Benchmark for matlockite-type CaHCl

Density
- calculated, HSE06 hybrid DFT: 2.51 g/cm³
- calculated, r2SCAN meta-GGA: 2.54 g/cm³
- calculated, rev-vdW-DF2: 2.59 g/cm³
- calculated, r2SCAN+rVV10: 2.59 g/cm³
- expt.: 2.45 g/cm³ (PbClF type, 298 K)

Formation energy
- calculated, r2SCAN meta-GGA: -1.748 eV/atom
- calculated, HSE06 hybrid DFT: -1.616 eV/atom
- calculated, rev-vdW-DF2: -1.685 eV/atom
- calculated, r2SCAN+rVV10: -1.807 eV/atom
- expt.: -504.2 kJ/mol, or -1.742 eV per atom (formation enthalpy, at 298 K)

Volume
- calculated, r2SCAN+rVV10: 16.38 Å³/atom
- calculated, HSE06 hybrid DFT: 16.88 Å³/atom
- calculated, rev-vdW-DF2: 16.34 Å³/atom
- calculated, r2SCAN meta-GGA: 16.69 Å³/atom
- expt.: 16.96 Å³/atom (diffraction)

Lattice constant c
- calculated, HSE06 hybrid DFT: 7.056 Å
- calculated, r2SCAN meta-GGA: 6.904 Å
- expt.: 6.837 Å (powder, Guinier X-ray diffraction)

Lattice constant a
- calculated, r2SCAN meta-GGA: 3.807 Å
- calculated, HSE06 hybrid DFT: 3.799 Å
- expt.: 3.843 Å (PbFCl type)
- expt.: 3.851 Å (diffraction)
- expt.: 3.844 Å (powder, Guinier X-ray diffraction)